{"compound": "Nb₂WMoS₈", "space_group": "Cm", "system": "-4.5% [001] uniaxial strain", "method": "PBE+D3(BJ)", "maximum distance from S to its first-shell neighbors [Å]": 2.445, "average transverse strain [%]": 0.794}
{"compound": "Mn₃CoSi₄", "space_group": "R3", "system": "-3% [0001] uniaxial strain", "method": "PET-OMat-S (machine-learned potential)", "V/N [Å³ per atom]": 11.2}
{"compound": "LaYPt4Ga4", "space_group": "P4mm", "method": "r²SCAN", "V/N [Å³ per atom]": 18.9}
{"compound": "WZrSe2Te2", "space_group": "P3m1", "method": "PBEsol", "remark": "doubtful: it includes the strain energy of another functional's geometry", "E_form [eV atom⁻¹]": -0.57}
{"compound": "KCuZrS₃", "space_group": "Cmcm", "system": "+1% (100) biaxial strain", "method": "CHGNet 0.3.0 (machine-learned potential)", "V/N [Å³ per atom]": 22.4}
{"compound": "Al₂Cd", "space_group": "I4/mmm", "method": "PBE", "E_form [eV atom⁻¹]": 0.11}
{"compound": "TaNb2Se6", "space_group": "C2/m", "system": "-3% biaxial strain in the (001) plane", "method": "PBEsol", "mean density of states in a window of roughly ±0.2 eV centred on E_F [states/eV per atom]": 0.402}
{"compound": "WMoO6", "system": "sheet, -2% uniaxial strain in its plane, at right angles to a shortest lattice vector", "method": "HSE06@PBE", "calculated bandgap [eV]": 2.37}
{"compound": "Ge₅HfN₈", "space_group": "I-4", "method": "GLLB-SC", "calculated minimum direct band gap [eV]": 2.721}
{"compound": "beta-Si₃N₄", "system": "+1.5% (0001) biaxial strain", "experiment": "unstrained Si3N4 (beta, P63/m): highest zone-centre phonon = 1045 cm⁻¹ (ceramic, 300 K, micro-Raman)", "method": "PBE", "remark": "without LO-TO splitting", "highest optical phonon frequency at Γ [1/cm]": 999}
{"compound": "HfZrNi₂Sn₂", "space_group": "R3m", "system": "+3% (11-20) biaxial strain", "method": "PBE", "V/N [Å³ per atom]": 20.0}
{"compound": "Be2Cu", "space_group": "Fd-3m", "system": "at 9 GPa", "method": "LAK", "mean density of states in a window of roughly ±0.2 eV centred on E_F [states/eV per atom]": 0.143}
{"compound": "Ti₃Bi", "space_group": "P6₃/mmc", "system": "+2% (0001) biaxial strain", "method": "PBE", "lattice parameter a [Å]": 6.121, "c-axis lattice parameter [Å]": 4.751, "density [g/cm^3]": 7.596, "mean nearest-neighbour (NN) spacing [Å]": 2.915, "minimum first-shell coordination distance d_min of Ti [Å]": 2.879, "maximum distance from Ti to its first-shell neighbors [Å]": 3.243}
{"compound": "RuNi", "space_group": "P4/mmm", "system": "-1.5% [100] uniaxial strain", "method": "PBEsol", "V/N [Å³ per atom]": 11.9}
{"compound": "MgFeO₂", "space_group": "P4/mmm", "method": "PBEsol", "density [g/cm^3]": 4.748, "mean nearest-neighbour (NN) spacing [Å]": 1.976, "lattice parameter a [Å]": 3.711, "c-axis lattice parameter [Å]": 2.847, "mean distance between the magnesium site and the 8 closest atoms [Å]": 2.339}
{"compound": "BaNi₂AsP", "space_group": "I4mm", "method": "PBEsol", "V/N [Å³ per atom]": 18.7}